DFT results

Within hybrid DFT (HSE06), the (11$\bar{2}$0) surface plane of BiIn$_2$Sb (R3m) (t$_{film}$ = 4.8 Å) is found to have a computed direct gap E$_g$,dir of 1.729 eV.
Within HSE06@PBE, the (010) surface plane of calcium orthoplumbate (Pbam) (t$_{film}$ = 9.9 Å) is found to have a computed direct gap E$_g$,dir of 3.039 eV.
The (001) surface plane of indium(III) oxide (C2/m) (t$_{film}$ = 19.8 Å) was studied in vdW-DF2, where its computed direct gap E$_g$,dir equals 0.749 eV. Experiment gives bulk In2O3 (cubic, Ia-3) a band gap of 2.8 eV (direct).
Within HSE06@PBE, the (001) surface of perovskite MgGeO3 (Pnma) (5.0 Å film) is found to have a computed direct gap E$_g$,dir of 4.064 eV. Experimentally, bulk MgGeO3 (Pbca) has an optical gap of 5.68 eV (polycrystal, 295 K, diffuse reflectance).
The (11-20) surface of CdMgTe2 (P3m1) (11.4 Å film) was studied in DFT (LDA), where its computed direct gap E$_g$,dir equals 2.032 eV.
Within HSE06@PBE, MoO$_6$W (Pm) is found to have a computed direct gap E$_g$,dir of 3.980 eV.
Within HSE06@PBE, the (100) surface of CsLiBr2 (P4/nmm) (13.1 Å film) is found to have a computed direct gap E$_g$,dir of 5.341 eV.
Within r2SCAN+rVV10, the (110) surface plane of zinc-blende magnesia (t$_{film}$ = 6.4 Å) is found to have a computed direct gap E$_g$,dir of 3.737 eV. When bulk MgO (Fm-3m) is measured, the band gap is 8.0 eV (probably optical gap).
AlAs$_5$Ga$_4$ (I$\bar{4}$) was studied in PBE+D4, where its computed direct gap E$_g$,dir equals 0.679 eV. Experiment gives Al0.2Ga0.8As (alloy, F-43m) a band gap of 1.7 eV (film, host layers of quantum well solar cell).
Within DFT (r2SCAN), a (111) slab of rubidium sulphide (approx. thickness 9 Å, Cs instead of the outermost Rb) is found to have a computed direct gap E$_g$,dir of 2.217 eV.
CdHgSe$_3$Zn (P3m1) was studied in hybrid DFT (HSE06), where its computed direct gap E$_g$,dir equals 0.790 eV.
Within HSE06@PBE, the (0001) surface plane of hexagonal yttria (P$\bar{3}$m1) (t$_{film}$ = 11.8 Å) is found to have a computed direct gap E$_g$,dir of 5.789 eV. Measurements on bulk Y2O3 (Ia-3) find a band gap of 5.6 eV (approximate).